When Al4CS4 (space group #36) is calculated with PBEsol, the static dielectric constant ε_0 is 9.8. We ran mBEEF on the Ta-Ir compound TaIr5 (space group #65) (+1.5% biaxial strain in the (001) plane, other dimensions held) and found that its density of electronic states g(E) within roughly 0.2 eV on either side of the Fermi level is 0.594 states/eV per atom, its strain energy is 16.48 meV per atom and its average in-plane stress (tensile positive) is 12.16 GPa. When unstrained SnS (Pnma) is measured, the volume is 24.31 Å³/atom (diffraction). We ran HISS on alpha-stannous sulfide (space group #62) (-3% biaxial strain in the (001) plane) and found that its volume per atom is 24.8 Å³/atom. When RhNiAs (rhodium nickel arsenide) (space group #216) is calculated with PBEsol, the ΔE_f is -0.32 eV atom⁻¹. When CrSbF6 (space group #148) (+3% shear strain between [1-100] and [0001]) is calculated with r2SCAN+rVV10, the total magnetic moment per atom is 0.38 μB/atom. When Na2KPOS3 (space group #8) (+3% biaxial strain in the (001) plane) is calculated with r2SCAN, the cell length a is 7.981 angstrom, the length of lattice vector b is 9.843 angstrom, the lattice constant c is 5.676 angstrom, the crystal density is 2.160 g/cm3, the mean nearest-neighbour (NN) spacing is 2.129 angstrom and the smallest first-neighbour distance of oxygen is 1.532 angstrom. We ran PBEsol on HfPtSi (hafnium platinum silicide) (space group #216) (at 2.5 GPa) and found that its lowest q = 0 optical phonon frequency ν_opt (minus sign if imaginary) is 189.5 cm-1, its mean phonon thermal conductivity κ_ph at a temperature of 300 K is 31.30 W m-1 K-1 and its mean κ_lat of the monoisotopic crystal at T = 300 K is 32.28 W m-1 K-1. When Cd3Mg2S3Te2 (space group #160) is calculated with r2SCAN, the volume per atom is 28.2 Å³/atom. We ran OFR2 on LaZrGe (lanthanum zirconium germanide) (space group #129) and found that its ΔE_f is -0.71 eV atom⁻¹. In the lab, Se (P3121) shows a highest zone-centre phonon of 237 cm⁻¹ (Raman-active A1 mode). When elemental selenium (space group #152) is calculated with rev-vdW-DF2 (remark: without LO-TO splitting), the highest phonon wavenumber at q = 0 (without LO–TO splitting) is 197 cm-1. We ran LDA on the Au-Ag-Ni-In compound Au2AgNiIn2 (space group #5) (+3% biaxial strain in the (010) plane, other dimensions held) and found that its density of electronic states g(E) within roughly 0.2 eV on either side of the Fermi level is 0.456 states/eV per atom. When the Ti-In-Al compound Ti3In2Al (space group #123) (on the lattice of Sc3In2Al) is calculated with r2SCAN, the resistivity ρ at 300 K is 50.0 μΩ cm. When BeMnGeSiAs4 (space group #82) is calculated with HSE06, the volume per atom is 21.4 Å³/atom. When chalcopyrite AlGaN2 is calculated with r2SCAN (remark: without LO-TO splitting), the highest phonon wavenumber at q = 0 (without LO–TO splitting) is 730 cm-1. We ran PET-OMAD-S (machine-learned potential) on In2ZnGeN4 (space group I-4) and found that its volume per atom is 13.3 Å³/atom. When In3Au4Zn (space group P4/mmm) is calculated with PET-MAD-S 1.6 (machine-learned potential) (remark: without LO-TO splitting), the highest phonon wavenumber at q = 0 (without LO–TO splitting) is 136 cm-1.